{"formula": "PtCo", "sg": "P-3m1", "case": "(0001) biaxial strain, ε = +0.5%", "xc": "EAM (force field)", "V/N [Å3/atom]": 13.1, "experimental value": "unstrained PtCo (P4/mmm): volume 13.34 Å³/atom (diffraction)"}
{"formula": "ordered LaAs0.8Sb0.2", "sg": "I4/mmm", "xc": "r2SCAN", "density ρ [g cm⁻³]": 6.002, "average nearest-neighbor distance [Å]": 3.086, "lattice parameter a [Å]": 4.440, "c-axis length [Å]": 31.33, "mean bond length between the Sb site and its 6 nearest neighbours [Å]": 3.176}
{"formula": "Ti2CrIr2CuGa2", "sg": "P-4m2", "case": "+1.5% uniaxial strain along [100], other dimensions held", "xc": "PBEsol", "average nearest-neighbor distance [Å]": 2.594, "distance from copper to the closest atom in its first coordination shell [Å]": 2.593, "longest center-to-vertex distance in the Cu coordination polyhedron [Å]": 2.645}
{"formula": "ordered CdS0.25Se0.5Te0.25", "sg": "Pmm2", "case": "under 2 GPa", "xc": "r2SCAN", "theoretical band gap [eV]": 0.90}
{"formula": "Al6InP7", "sg": "R3m", "case": "uniaxially strained by +2% along [11-20]", "xc": "HSE06", "V/N [Å3/atom]": 21.4}
{"formula": "YCoAlGa", "sg": "Cmc21", "xc": "HSE06", "remark": "without LO-TO splitting", "highest phonon wavenumber at q = 0 (without LO–TO splitting) [cm⁻¹]": 317}
{"formula": "MoV3C4", "sg": "P4/mmm", "xc": "N12", "theoretical band gap [eV]": 0.00}
{"formula": "ZnSr3Sb2O9", "sg": "P-3m1", "xc": "HSE06", "theoretical minimum direct band gap [eV]": 2.619}
{"formula": "C11b AlCr2", "sg": "I4/mmm", "case": "uniaxially strained by +1.5% along [001]", "xc": "HSE06", "density of states N(E) averaged over approximately E_F ± 0.2 eV [states/eV per atom]": 0.450, "mean Fermi speed [10⁵ m/s]": 5.068}
{"formula": "Ni8W", "sg": "I4/mmm", "case": "uniaxially strained by -2.4% along [100]", "xc": "HSE06", "V/N [Å3/atom]": 10.8}
{"formula": "monogermane", "sg": "I-43m", "xc": "rev-vdW-DF2", "heat of formation [eV/atom]": 0.12}
{"formula": "Pb2RuTaO6", "sg": "P4/mmm", "case": "-2% biaxial strain in the (110) plane", "xc": "PBEsol", "density of states N(E) averaged over approximately E_F ± 0.2 eV [states/eV per atom]": 0.330, "electron spin polarization in an energy window around E_F [%]": -32.53, "maximum local spin moment [μB]": 0.514, "strain energy [meV per atom]": 10.04, "direction-averaged in-plane stress σ_ip (positive for tension) [GPa]": -6.245}
{"formula": "Fe6C3N2", "sg": "R-3m", "case": "under 6 GPa", "xc": "HSE06", "V/N [Å3/atom]": 8.6}
{"formula": "Cr2Ti2HfN5", "sg": "R3m", "xc": "HSE06", "magnetic moment [μB/atom]": 0.53}
{"formula": "WIr5", "sg": "Amm2", "xc": "LDA", "remark": "doubtful: it includes the strain energy of another functional's geometry", "heat of formation [eV/atom]": -0.16}
{"formula": "In4SeS2", "sg": "R-3m", "case": "in the Bi4SeS2 lattice", "xc": "HSE06", "density of states N(E) averaged over approximately E_F ± 0.2 eV [states/eV per atom]": 0.237}
{"formula": "SnNiPt3Ag3", "sg": "Amm2", "xc": "SevenNet-l3i5 (machine-learned potential)", "lowest zone-centre optic mode frequency (negative when imaginary) [cm⁻¹]": 56.18}
{"formula": "Mo2NbC2", "sg": "R-3m", "xc": "SevenNet-l3i5 (machine-learned potential)", "G_H [GPa]": 96.03, "Hill-averaged Young's modulus [GPa]": 257.9, "single-crystal elastic constant C11 [GPa]": 391.4, "single-crystal elastic constant C12 [GPa]": 182.0, "single-crystal elastic constant C13 [GPa]": 224.8, "single-crystal elastic constant C33 [GPa]": 429.1}
{"formula": "Fe6PtPdNi2", "sg": "P4mm", "xc": "r2SCAN", "density of states N(E) averaged over approximately E_F ± 0.2 eV [states/eV per atom]": 0.627, "electron spin polarization in an energy window around E_F [%]": -56.53, "maximum local spin moment [μB]": 3.089}
{"formula": "InFe4Ti3", "sg": "P4/mmm", "xc": "mBEEF", "density of states N(E) averaged over approximately E_F ± 0.2 eV [states/eV per atom]": 0.312}
{"formula": "TiNa2N2", "sg": "P-3m1", "xc": "WC", "density of states N(E) averaged over approximately E_F ± 0.2 eV [states/eV per atom]": 0.248}
{"formula": "Al2CdNi3", "sg": "P4/mmm", "xc": "PET-OMat-S (machine-learned potential)", "G_H [GPa]": 58.01, "Hill-averaged Young's modulus [GPa]": 152.1, "single-crystal elastic constant C11 [GPa]": 174.8, "single-crystal elastic constant C12 [GPa]": 119.5, "single-crystal elastic constant C13 [GPa]": 107.5, "single-crystal elastic constant C33 [GPa]": 187.0}
{"formula": "VHfSi", "sg": "P-62m", "xc": "r2SCAN", "theoretical band gap [eV]": 0.00}
{"formula": "Al6Ir3Co3Ta4", "sg": "Fmm2", "case": "Fmm2 atomic arrangement with 75% mixed pairs", "xc": "PBEsol", "heat of formation [eV/atom]": -0.34}